r²SCAN gives potassium rubidium nickel oxide (KRb₃Ni₂O₄) (space group Amm2) (+1.2% (001) biaxial strain) a theoretical E_gap of 1.9 eV.
HSE06@PBE gives Sn₅Ge₃O₈ (space group Cm) (under 0.5 GPa pressure) a theoretical E_gap of 2.2 eV.
PBEsol gives titanium hafnium tantalum silicide (TiHf₂TaSi₄) (space group Pmmm) a theoretical E_gap of 0.0 eV.
HSE06+D3(BJ) gives silver copper iodide (AgCu₅I₆) (space group Pm) (uniaxial [010] strain of -0.75%) a theoretical E_gap of 2.5 eV.
B3LYP predicts that cadmium zinc oxide (CdZnO₂) (space group Pmc2₁) (uniaxial [001] strain of +1%) has a theoretical E_gap of 1.9 eV.
vdW-DF-cx predicts that titanium manganese oxide (TiMn₃O₆) (space group R3) has a theoretical E_gap of 0.4 eV.
HSEsol+SOC gives gallium aluminum antimonide (GaAlSb₂) (space group P3m1) a theoretical E_gap of 0.6 eV.
HSE06@PBE predicts that sodium rhenium sulfide (NaReS₄) (space group I4₁/amd) has a theoretical E_gap of 1.1 eV.
LDA predicts that GeInSb₃S₇ (space group P3m1) has a theoretical E_gap of 0.5 eV.
r2SCAN+rVV10 predicts that Hf₂SnSiO₈ (space group I4̄m2) (+3% (001) biaxial strain) has a theoretical E_gap of 4.1 eV.
GW (G₀W₀@PBEsol) gives indium gallium sulfide (In₃GaS₆) (space group R3) a theoretical E_gap of 0.7 eV.
LDA predicts that titanium arsenide (TiAs) (space group P6₃/mmc) has a theoretical E_gap of 0.0 eV.
PBE+rVV10L predicts that Nb₂Mo₂SSe₇ (space group P3m1) (uniaxial [11̄00] strain of +1.6%) has a theoretical E_gap of 0.0 eV.
LAK gives the Sr-Al-Sn compound SrAlSn (space group P6₃/mmc) a theoretical E_gap of 0.0 eV.
PBE gives TlCl (space group Fm-3m) (+2.25% uniaxial strain along [001], other dimensions held) a theoretical E_gap of 2.6 eV. In experiments on unstrained TlCl (Pm-3m), the band gap is 3.2 eV (single crystal, luminescence excitation spectra).
HSE06@PBE gives tungsten molybdenum sulfide (WMoS₄) (space group Cm) (-3.6% (100) biaxial strain) a theoretical E_gap of 1.6 eV. Experimentally, unstrained WMoS4 (alloy, P63/mmc) has a band gap of 1.4 eV (photoluminescence at ambient conditions).